Calculated properties

Crystal & Symmetry & Case & Functional & Remark & Result & observed \\
\hline
Au$_{4}$Sn$_{2}$Bi$_{3}$(001) slab & No. 12 & 8.1 Å thick film & PET-OMAD-S (machine-learned potential) & - & surface energy 0.34 J/m² & - \\
K$_{2}$Hg$_{2}$AsSb & No. 156 & neutral As-on-Sb antisite (As$_\text{Sb}$), cell size N$_{atoms}$ = 24 & PBEsol & - & average nearest-neighbor outward relaxation at the defect site -0.121 Å; maximum atomic displacement in the host lattice 0.145 Å & - \\
BiTeS(110) slab & No. 12 & 12.3 Å thick film & r²SCAN & - & calculated band gap 0.00 eV & - \\
ordered PtS$_{0.2}$Se$_{1.8}$ & No. 156 & neutral Se vacancy (V$_\text{Se}$) (site 1 of 9), 45-atom supercell, referenced to the pure elements & r²SCAN & doubtful: it includes the strain energy of another functional's geometry & ΔE$_{f}$ 1.74 eV & - \\
Ga$_{3}$Al$_{4}$BN$_{8}$ & No. 8 & neutral N vacancy (V$_\text{N}$) (site 2 of 6), cell size N$_{atoms}$ = 48 & DSH & - & calculated largest spacing between adjacent energy levels near the Fermi level 2.479 eV; calculated HOMO-LUMO energy gap ΔE$_{HL}$ 1.522 eV; total spin magnetic moment of the cell 1 μ_B; largest single-site spin moment (m$_{max}$) 0.072 μ_B & - \\
MnIr$_{3}$Al$_{2}$ & No. 123 & substitutional Sn impurity at the Al site (Sn$_\text{Al}$), 1 out of 8 & r²SCAN & - & average DOS within approximately ±0.4 eV of the Fermi level 0.262 states/eV per atom; total spin magnetic moment of the cell 0.045 μ_B; largest single-site spin moment (m$_{max}$) 4.034 μ_B & - \\
Hf$_{3}$TiSe$_{4}$Te$_{4}$ & No. 156 & neutral Hf-on-Te antisite (Hf$_\text{Te}$) (site 4 of 4), 36-atom supercell, referenced to the pure elements & rVV10 & - & ΔE$_{f}$ 3.28 eV & - \\
CdC$_{4}$N$_{2}$H$_{4}$Cl$_{2}$ & No. 12 & - & HSE06 & - & calculated lowest direct band-gap energy E$_{dir}$ 4.198 eV & - \\
Y2Cu3AlGa & Cm & - & GAM & - & heat of formation -0.25 eV atom⁻¹ & - \\
Hf$_{2}$PdSi$_{2}$ & No. 71 & - & PBEsol & - & Debye temperature from elastic constants 401.9 K & - \\
TaWGe & P31m & V substituting for Ta, 1 in 9 & r²SCAN & - & substitution energy 0.55 eV & - \\
MgBi$_{2}$O$_{6}$(001) slab & No. 136 & 9.8 Å thick film & HISS+SOC & - & calculated lowest direct band-gap energy E$_{dir}$ 2.845 eV & bulk MgBi2O6 (P42/mnm): band gap 1.8 eV (powder, optical band gap) \\
Ta2CoSi2 & C2/m & (100) surface, 16.8 Å film & optPBE-vdW & doubtful: it includes the strain energy of another functional's geometry & surface energy 2.47 J/m² & - \\
Ba$_{3}$Sr$_{3}$Au$_{4}$Zn$_{4}$As$_{8}$ & No. 12 & - & HSE06 & doubtful: it includes the strain energy of another functional's geometry & energy of mixing ΔE$_{mix}$ (reference states: Ba$_{3}$Au$_{2}$Zn$_{2}$As$_{4}$ and Sr$_{3}$Au$_{2}$Zn$_{2}$As$_{4}$, both in space group P$\bar{3}$m1) 6.790 meV/atom & - \\
YAgSeTe & No. 12 & - & HSE06 & - & calculated band gap 2.30 eV & - \\
CsKOs2F12 & R-3m & - & mBJ & - & largest single-site spin moment (m$_{max}$) 2.621 μ_B & - \\